Calculated properties

DFT-PBE run on InGaSeTe, sheet (remark: doubtful) finished: valence band maximum below the vacuum level = 4.85 eV
DFT-PBEsol run on rock-salt HfN, (001) surface, d_slab = 13.5 Å finished: E_surf = 1.71 J/m^2
DFT-PBE run on IrCo₄ (space group C2/m, #12) finished: smallest interatomic separation = 2.460 angstrom
PET-OMat-S (machine-learned potential) run on YSeH (space group P6̄m2, #187), neutral V_Y, 24-site supercell, all Δμ = 0 relative to the elemental phases finished: defect formation enthalpy ΔHf = 8.18 eV
MACE-MPA-0 (machine-learned potential) run on NiFe (space group R3̄m, #166) finished: volume = 11.4 Å³ per atom [experimental value: NiFe (P4/mmm): volume 11.49 Å³/atom (diffraction)]
DFT (r2SCAN) run on ordered Si₀.₅Sn₀.₅ (space group P3m1, #156) finished: calculated band-gap energy = 0.67 eV
DFT (r2SCAN) run on YLuB₄C₄ (space group P4/m, #83), neutral Cᵢ, 40-site supercell finished: greatest distance moved by any host atom = 0.758 angstrom
DFT (r2SCAN) run on HfCr2 (space group P63/mmc), (10-10) surface, 13.0 Å film finished: E_vac − EF = 3.69 eV
PBE+D3 run on SnGeSi (space group P3m1, #156), As_Ge (site 4 of 4), 8.33% As doping finished: calculated electronic gap between occupied and empty levels = 0.000 eV
DFT (LDA) run on GdYGe₂ (space group Amm2, #38) finished: calculated band-gap energy = 0.00 eV
r2SCAN+D4 run on InGaSe2 (space group Pm), sheet, 2 layers finished: valence band maximum below the vacuum level = 5.81 eV
DFT-PBEsol run on CoNi₄Al₃Si₂ (space group Amm2, #38) finished: net magnetic moment μ = 0.03 μB/atom
DFT (r2SCAN) run on SnHfGe2 (space group R3m), In substituting for Hf, 1 in 7 finished: electronic DOS in a window of about ±0.4 eV centered on the Fermi energy = 0.232 states/eV per atom
PET-OMAD-S (machine-learned potential) run on PbGeSSe (space group Pmn2₁, #31), (100) surface, d_slab = 10.2 Å finished: E_surf = 0.45 J/m^2
hybrid DFT (HSE06) run on H₂Cd₂O₂BrCl (space group P3m1, #156), (112̄0) surface, d_slab = 3.7 Å finished: calculated band-gap energy = 4.81 eV
PET-OMAD-S (machine-learned potential) run on HfTiN2 (space group P4/mmm) finished: E_mix (ref. HfN and TiN, both Fm3̄m) = 27.31 meV per atom
EAM (force field) run on FeCoNi (space group I4mm), (100) surface, 4.9 Å film finished: E_surf = 1.99 J/m^2
DFT (r2SCAN) run on Nb3Sb (space group Pm-3n) finished: electronic DOS in a window of about ±0.4 eV centered on the Fermi energy = 0.684 states/eV per atom, modulus of rigidity (Hill average) = 86.88 GPa, VRH-averaged elastic modulus E = 224.6 GPa, stiffness matrix element C11 = 330.4 GPa, stiffness matrix element C12 = 105.7 GPa, stiffness matrix element C44 = 73.08 GPa
PBEsol+D3 run on ordered In₀.₅Ga₀.₅S (space group R3m, #160), 2D form, 3L finished: cleavage energy Ecl = 0.33 J/m^2
PBE+D3(BJ) run on ordered AlAs₀.₂₅Sb₀.₇₅ (space group R3m, #160), (112̄0) surface, d_slab = 6.4 Å finished: valence band maximum below the vacuum level = 5.03 eV
PBE+D4 run on α-CsCl (space group Pm3̄m, #221), (110) surface, d_slab = 14.1 Å finished: valence band maximum below the vacuum level = 5.39 eV [experimental value: CsCl (Pm-3m): ionisation energy 7.71 eV (photoelectric threshold)]
DFT (LDA) run on TiS₂ (space group P3̄m1, #164) finished: electronic DOS in a window of about ±0.2 eV centered on the Fermi energy = 0.208 states/eV per atom, average Fermi velocity = 3.582 10⁵ m/s
rev-vdW-DF2 run on ordered W₀.₅Mo₀.₅Te₂ (space group P6̄m2, #187), neutral Mo_W, 24-site supercell finished: mean outward NN displacement Δr around the defect = -0.003 angstrom, greatest distance moved by any host atom = 0.006 angstrom
DFT (r2SCAN) run on W2MoSi6 (space group C222), (001) surface, 19.8 Å film finished: E_vac − EF = 4.13 eV